First-principles data

SrAcCuSe3 in Cmcm, orthorhombic by HSE06 → theoretical E_gap 2.28 eV
LiCaSb in Pnma, orthorhombic by r2SCANh → net magnetization 0.00 Bohr magnetons per atom
rock-salt SnTe in Fm-3m by r2SCAN → net magnetization 0.00 Bohr magnetons per atom
VMn2FeB in Cmcm by r2SCAN → net magnetization 0.00 Bohr magnetons per atom
Ba2NF in R-3m by r2SCAN → crystallographic density D_x 5.57 g/cm3, cohesive energy per atom 4.40 eV per atom
Sr5Co2Fe2O11 in Aea2, orthorhombic by r2SCAN+U → ΔE_f -2.33 eV per atom
La3SbSe3 in C2, monoclinic, pH: 7 by a Pourbaix diagram (r2SCAN+rVV10, with tabulated energies of ions and oxides) → ΔG_pbx (pH 7, 0 V) 0.77 eV per atom, dissolved plus gaseous atom fraction on an O- and H-free basis (pH = 7, E = 0 V) 64 %, volume ratio of oxygen-containing solid products to the parent phase at pH 7 and 0 V 0.0
LiCuMnSe2 in P21/m, monoclinic by r2SCAN → current spin polarization along the optimal direction 0.0 %, max. AM spin splitting 0.00 eV, average AM spin splitting 0.000 eV
YCuOSe in P4/nmm by r2SCAN+rVV10 → net magnetization 0.00 Bohr magnetons per atom
PaON in F-43m, cubic by r2SCAN → modulus of elasticity in shear 107 GPa, modulus of elasticity in tension 282 GPa
Cs2NiSb2 in Cmcm, orthorhombic by r2SCAN → ΔE_f -0.47 eV per atom
wurtzite AlP by r2SCAN+rVV10 → net magnetization 0.00 Bohr magnetons per atom
CoO in C2221 by r2SCAN+U → theoretical smallest direct band-gap energy E_g,dir 2.99 eV
NaNiTiO4 in P21/m, monoclinic by r2SCAN → crystallographic density D_x 3.92 g/cm3, ΔE vs. competing phases 70 meV/atom, cohesive energy per atom 5.31 eV per atom
α-quartz SiO2 by LDA → net magnetization 0.00 Bohr magnetons per atom
MnGaGe in P4/nmm, tetragonal by PBE → atomic volume 15.2 Å3/atom